## LaNi3Zn2, (110) film, about 12 Å thick (on the ordered crystal's own axes), with Cu for the outermost Ni
DFT-r2SCAN results
work function φ: 3.55 eV

## AuPdZr₄ [#123]
vdW-DF3-opt2 results
remark: doubtful: it includes the strain energy of another functional's geometry
formation energy from the elements: -0.48 eV per atom

## NbTaN [#8]
DFT-r2SCAN results
average distance from Nb to its 3 nearest neighbors: 2.167 Å

## Zr₂YCa₃N₆(0 1 0) surface [#12], 5.0 Å film
DFT (LDA) results
remark: doubtful: it includes the strain energy of another functional's geometry
surface energy γ: 2.70 J m⁻²

## Ni3In [P63/mmc], Pt substituting for In, 1 in 6
DFT-r2SCAN results
remark: doubtful
net spin magnetisation per cell: 6.62 μB

## Mn2Ag2AsS6 [C2/m]
PBEsol+DMFT results
remark: not the ground state
maximum long-time d-shell magnetic moment in the paramagnetic phase: 2.027 μB
maximum instantaneous local moment of a d shell: 2.522 μB

## Ga₂SeSTe [#9]
DFT (LDA) results
mean atomic volume: 25.9 Å^3/atom

## NbTi₂Sb(1 1 0) surface [#123], 12.2 Å film
DFT-r2SCAN results
average nearest-neighbor distance: 2.784 Å
separation of the film's two opposite outermost atomic planes: 10.58 Å
minimum interatomic distance: 2.716 Å

## Al₄NiPt₂Ru [#139], Co-on-Ni substitution, 1 in 4
DFT (LDA) results
remark: doubtful: it includes the strain energy of another functional's geometry
substitutional energy: 0.08 eV

## Sc3RhCo2 [P4/mmm], (101) surface, 5.9 Å film
DFT-HSE06 results
magnetic moment per atom: 0.27 μB per atom

## Sc₉Mg₃O₂ [#164], Ca-on-Mg substitution (site 2 of 2), 1 in 6
DFT-HSE06 results
remark: doubtful: it includes the strain energy of another functional's geometry
substitutional energy: 1.92 eV

## CuInTe2 [I-42d], Hg substituting for Cu, 1 in 10
DFT-HSE06 results
calculated maximum bandgap in the neighbourhood of the Fermi energy: 0.818 eV
calculated occupied-unoccupied gap: 0.000 eV
experimental value: undoped CuInTe2 (I-42d): band gap 0.95 eV

## TaAlCo3Cu [R3m]
DFT-PBEsol results
formation energy from the elements: -0.17 eV per atom

## NpTe [Fm-3m], (110) surface, 6.5 Å film
DFT-r2SCAN results
remark: doubtful: it includes the strain energy of another functional's geometry
surface energy γ: 0.55 J m⁻²

## Nb₂Ti₂CN₃ [#99]
DFT-r2SCAN results
formation energy from the elements: -1.40 eV per atom

## MgLaNi4 [F-43m], neutral La vacancy, 24-atom cell
DFT-r2SCAN results
mean density of states in a window of roughly ±0.4 eV centred on E_F: 0.939 states/eV per atom

## Al₄PtCo₃ [#146]
PET-OMat-S (machine-learned potential) results
mean atomic volume: 12.9 Å^3/atom

## TiCuAl2 [Cm], Hf substituting for Ti, 1 in 9
DFT-r2SCAN results
a: 4.854 Å
unit-cell parameter b: 2.804 Å
c-axis length: 9.050 Å
⟨d⟩ from the doped site to its 12 NNs: 2.839 Å
relative change in volume per atom: 1.062 %

## Rh2InP [Pmmn], (100) surface, 3.5 Å film
PBEsol+DMFT results
maximum long-time d-shell magnetic moment in the paramagnetic phase: 0.014 μB
maximum instantaneous local moment of a d shell: 1.178 μB
quasiparticle mass enhancement 1/Z: 1.081

## AlGa₂Ti₄Ge₅ [#5], Nb-on-Ti substitution (12-fold site), 1 in 16
DFT-HSE06 results
substitutional energy: 0.05 eV

## Cr₃C₂ [#63]
DFT-r2SCAN results
mean density of states in a window of roughly ±0.4 eV centred on E_F: 0.757 states/eV per atom

## AgC₂S₂O₆F₆ [#2], free-standing 2D crystal, 2 layers
DFT (LDA) results
mean density of states in a window of roughly ±0.2 eV centred on E_F: 0.129 states/eV per atom

## Mo₂VNb(1 1 0) surface [#225], 6.6 Å film
DFT-HSE06 results
calculated E_gap: 0.00 eV

## Fe₆BGe₂ [#189], neutral Fe-on-Ge antisite, 27-atom cell
PBEsol+DMFT results
maximum long-time d-shell magnetic moment in the paramagnetic phase: 1.759 μB
maximum instantaneous local moment of a d shell: 2.280 μB